Simulation summary

Within PET-OMat-S (machine-learned potential), BiFeCa2O6 (space group C2/m) (remark: not the ground state) is found to have a VRH shear modulus G of 55.73 GPa, a VRH Young's modulus of 146.0 GPa, a Voigt-Reuss-Hill Poisson ratio ν_VRH of 0.310, an aggregate compressional wave velocity VP of 5.998 km/s, a speed of sound (shear waves, polycrystal) of 3.147 km/s and a Debye temperature from elastic wave velocities of 445.5 K.
Within DD-RSH-CAM, HfSSe (space group P63mc) (-0.75% uniaxial strain along [1-100]) is found to have a computed smallest direct gap of 2.257 eV.
Ga7P2As3Sb2 (space group Cm) was studied in PET-MAD-S 1.6+D3(BJ) (machine-learned potential), where its heat of formation equals -0.36 eV atom⁻¹.
InCuAg2 (space group P3m1) (at 16 GPa) was studied in r²SCAN, where its cell volume per atom equals 15.4 A^3/atom.
Sc6C (space group P-31m) was studied in GGA-PBEsol, where its cell volume per atom equals 21.3 A^3/atom.
GaIn3As2Sb2 (space group Pmm2) was studied in r²SCAN, where its heat of formation equals -0.29 eV atom⁻¹.
Hg3SSe2 (space group P3m1) was studied in r²SCAN, where its computed bandgap equals 0.00 eV.
Within HSE, BiSn2Ag6Au3 (space group P3m1) is found to have a cell volume per atom of 20.0 A^3/atom.
rock-salt TbTe (+2% biaxial strain in the (110) plane) was studied in GGA-PBEsol (remark: doubtful: the cells may be in different spin or electronic states, so their differences needn't come from the stated change), where its electronic DOS in a window of about ±0.2 eV centered on the Fermi energy equals 3.973 states/eV per atom, its average Fermi velocity equals 0.795 10⁵ m/s, its near-EF spin polarization equals -89.90 %, its highest spin moment of any atom equals 5.498 μ_B and its energy difference ΔE with respect to the unstrained lattice equals -2.766 meV/atom.
Within LDA, Cl (space group Cmce) is found to have an electron effective mass m* of 4.22 m_e.
Pd3Fe (space group I4/mmm) was studied in MACE-MPA-0 (machine-learned potential) (remark: without LO-TO splitting), where its maximum zone-center phonon frequency (no LO-TO splitting) equals 200 1/cm.
Within LDA, NbGeO4 (space group I-4) (on the lattice of VGeO4) is found to have an electronic DOS in a window of about ±0.2 eV centered on the Fermi energy of 0.414 states/eV per atom.
Within HSE, Al4Te3S3 (space group Cm) is found to have a computed bandgap of 3.19 eV.
B2 AlIr (at 16 GPa) was studied in MACE-MPA-0 (machine-learned potential), where its cell volume per atom equals 12.9 A^3/atom.
Within rev-vdW-DF2, Pt2HfNbS8 (space group C2/m) (remark: doubtful: it includes the strain energy of another functional's geometry) is found to have a heat of formation of -0.99 eV atom⁻¹.
Pd2Ta2GeSi (space group Pmc21) was studied in vdW-DF2, where its cell volume per atom equals 16.9 A^3/atom.
AuCaAs (space group P63mc) was studied in GGA-PBEsol, where its heat of formation equals -0.89 eV atom⁻¹.
In5Br4I (space group C2/m) (+1.2% shear strain between [001] and [010]) was studied in r²SCAN, where its energy difference ΔE with respect to the unstrained lattice equals 0.190 meV/atom and its σ_shear equals 0.135 GPa.
Within GW (G₀W₀@r2SCAN), AuBr3 (space group P21/c) is found to have a computed smallest direct gap of 2.073 eV.
Measurements on Nb2O5 (orthorhombic, Pbam) find a band gap of 3.5 eV. Within LDA, Nb2O5 (space group C2/m) (remark: doubtful: a label or description may not fit the structure that was computed) is found to have a computed smallest direct gap of 2.789 eV.
Within SevenNet-l3i5 (machine-learned potential), HgPb2S2Cl2 (space group C2/m) (+1% biaxial strain in the (001) plane) is found to have a cell volume per atom of 32.9 A^3/atom.
In2V3Ta3 (space group I4mm) was studied in GGA-PBEsol, where its computed bandgap equals 0.00 eV.
Bi4Ag2Mg2Sr3 (space group P-3m1) (-1.2% biaxial strain in the (0001) plane) was studied in GGA-PBEsol, where its computed bandgap equals 0.00 eV.
Within r²SCAN, alpha-quartz SiO2 (+3.6% shear strain between [11-20] and [0001]) is found to have a median optical transition energy of 14.30 eV, an energy difference ΔE with respect to the unstrained lattice of 3.064 meV/atom and a σ_shear of 2.107 GPa.
Within r²SCAN, Sn2AuSr (space group Cmcm) (+2% uniaxial strain along [100]) is found to have a longest Au bond length in the first coordination shell of 2.850 Å and a mean ε_trans of -0.516 %.
Within LDA, Hg3S2Se (space group R3m) (on the lattice of Cd3S2Se) is found to have a computed bandgap of 0.00 eV.
SrBaGeAs2 (space group P21) (+1.5% biaxial strain in the (001) plane, other dimensions held) was studied in GGA-PBEsol, where its electron effective mass m* equals 0.47 m_e.
Experimentally, unstrained CrLiO2 (R-3m) has a highest zone-centre phonon of 589 cm⁻¹ (powder, Raman scattering at ambient conditions). Within rigid-ion Morse (force field), layered CrLiO2 (+1.6% uniaxial strain along [0001], other dimensions held) (remark: not the ground state; without LO-TO splitting) is found to have a maximum zone-center phonon frequency (no LO-TO splitting) of 766 1/cm.
Within HSE, TlAgNa2F6 (space group R3) (-2% biaxial strain in the (11-20) plane) is found to have an electron effective mass m* of 0.60 m_e.
Al3Co3MoW (space group Pmm2) was studied in GGA-PBEsol (remark: doubtful: it relaxed to a cell whose proportions differ from the given one's by over 8%), where its electronic DOS in a window of about ±0.2 eV centered on the Fermi energy equals 0.948 states/eV per atom, its near-EF spin polarization equals -10.30 % and its highest spin moment of any atom equals 0.616 μ_B.
Within GGA-PBEsol, BaSrMg5Cu5 (space group Pmmm) is found to have an electronic DOS in a window of about ±0.4 eV centered on the Fermi energy of 0.512 states/eV per atom.
Yb2Eu2Bi2O (space group I4/mmm) was studied in r²SCAN (remark: 4f moments left out), where its near-EF spin polarization equals 98.30 % and its highest spin moment of any atom equals 6.564 μ_B.